Simulation summary

crystal, space group, system, theory, remark, result, measured
WC-type AsTa, -, -, GGA-PBEsol, -, volume 17.1 Å^3/atom, -
trigonal CoINiSb, No. 156, "(11-20) facet, 7.8 Å film", PET-OMat-S (machine-learned potential), -, specific surface energy 0.47 J/m2, -
orthorhombic Cu2GeSe3, Imm2, "(010) surface, 17.8 Å film", r²SCAN, doubtful, average DOS within approximately ±0.2 eV of the Fermi level 0.135 states/eV per atom, -
trigonal NiSn2Zn, No. 164, -, DFT-LDA, without LO-TO splitting, highest optical phonon frequency at Γ 241 cm^-1, -
monoclinic Al4GaInN6, No. 8, -, PET-MAD-S 1.6 (machine-learned potential), -, "polycrystalline longitudinal sound velocity 8.582 km s⁻¹; speed of sound (shear waves, polycrystal) 4.938 km s⁻¹; θ_D^el 727.2 K", -
cubic Co7Ge6Zr4, No. 229, "Hf(Zr) defect, 25% Hf", GGA-PBE, -, average DOS within approximately ±0.4 eV of the Fermi level 0.521 states/eV per atom, -
HfO2, P42/nmc, "(100) surface, 7.0 Å film", DFT-LDA, -, ionization potential (IP) 6.02 eV, -
monoclinic ordered In0.6Ga0.4As0.6Sb0.4, No. 8, "In(Sb)^{×} defect (next to 4 In), 30-atom cell", PBEsol+D3, doubtful, total magnetic moment per cell 0.435 Bohr magnetons; maximum local spin moment 0.034 Bohr magnetons, -
rutile F2Zn, No. 136, "O(i)^{×} defect, 24-atom cell", r²SCAN, -, computed maximum gap around the Fermi energy 3.834 eV; computed HOMO-LUMO energy gap ΔE_HL 3.834 eV, undoped F2Zn (P42/mnm): band gap = 7.0 eV
monoclinic HNaO, No. 11, "(010) facet, 15.2 Å film", r²SCAN, -, specific surface energy 0.51 J/m2, -
RbNa3F4, Pm-3m, -, GGA-PBEsol, doubtful: the cell and its end members may not have kept one structure, formation energy referenced to the Fm-3m phases of NaF and RbF 138.2 meV per atom, -
trigonal GeSb4Te7, -, "Sn(Sb) defect (site 2 of 2), 1 in 12", rev-vdW-DF2, -, substitution energy -0.25 eV, -
trigonal Ga2NP, No. 156, "(11-20) facet, 5.3 Å film", GGA-PBE, -, computed VBM–CBM gap 0.97 eV, -
orthorhombic CoFeNi2, No. 47, "(110) facet, 4.0 Å film", DFT-LDA, doubtful: it includes the strain energy of another functional's geometry, specific surface energy 2.98 J/m2, -
AlSc3, -, "film with its surfaces parallel to the (111) planes, about 10 Å thick", GGA-PBE, -, average DOS within approximately ±0.2 eV of the Fermi level 1.532 states/eV per atom, -
trigonal CdSn2Te3, No. 164, -, r²SCAN, doubtful, average DOS within approximately ±0.4 eV of the Fermi level 0.168 states/eV per atom, -
3R-AlCuO2, -, "Zn(Al) defect, under +0.8% of biaxial strain in the (0001) plane, 1 in 7", MACE-MPA-0+D3(BJ) (machine-learned potential), -, substitution energy 4.69 eV, -
trigonal C2HfSi, No. 156, -, GGA-PBE, -, computed maximum gap around the Fermi energy 0.989 eV; computed HOMO-LUMO energy gap ΔE_HL 0.989 eV, -
rock-salt NbC, Fm-3m, "(001) surface, 13.4 Å film", GGA-PBE, -, vacuum work function 3.71 eV, NbC (Fm-3m): work function = 4.1 eV
rhombohedral ordered In0.25Ga0.5Al0.25Sb, No. 160, "Sb(i)^{×} defect, 32-atom cell", r²SCAN, -, computed HOMO-LUMO energy gap ΔE_HL 0.000 eV, -
monoclinic Al2Cd3O8Sn, No. 8, "V(O)^{×} defect (site 8 of 8), 28-atom cell, from the pure elements", r²SCAN, doubtful: it includes the strain energy of another functional's geometry, E_form 2.37 eV, -
hexagonal MgS, No. 186, "V(Mg)^{×} defect (site 3 of 4), 64-atom cell", PBE+D4, -, total magnetic moment per cell 2 Bohr magnetons; maximum local spin moment 0.357 Bohr magnetons, -
monoclinic MoNbS3, No. 11, -, GFN1-xTB (tight binding), -, volume 17.2 Å^3/atom, -
orthorhombic CsI3, No. 62, "(001) facet, 15.7 Å film", SCAN, -, ionization potential (IP) 6.34 eV, -
diamond-cubic Ge, -, "(111) facet, 16.4 Å film, hydrogen-capped", WC, -, ionization potential (IP) 4.33 eV, -
hexagonal AuMg3, No. 194, "(0001) facet, 12.9 Å film", DFT-LDA, doubtful: it includes the strain energy of another functional's geometry, specific surface energy 1.11 J/m2, -
tetragonal ordered Sn0.75Ge0.25O2, No. 121, -, GGA-PBE, -, computed VBM–CBM gap 0.74 eV, -
In3Ga2As5, Cm, "(11-20) surface, 4.2 Å film", GGA-PBEsol, -, specific surface energy 0.46 J/m2, -
NaCaLaI6, P312, -, PET-OMat-S+D3(BJ) (machine-learned potential), -, elastic constant C44 11.01 GPa, -
orthorhombic ordered Ge0.5Sn0.25Si0.25O2, No. 71, -, rigid-ion Morse (force field), -, volume 9.8 Å^3/atom, -
SrMgSe2, R-3m, "neutral Mg interstitial, under -1.5% of biaxial strain in the (0001) plane ({111} on the underlying cubic axes), 28-atom cell", GGA-PBE, -, computed HOMO-LUMO energy gap ΔE_HL 0.000 eV, -
trigonal SSeW, No. 164, "isolated sheet, 1 layer", PBE+D3(BJ), -, cleaving energy 0.57 J/m2, -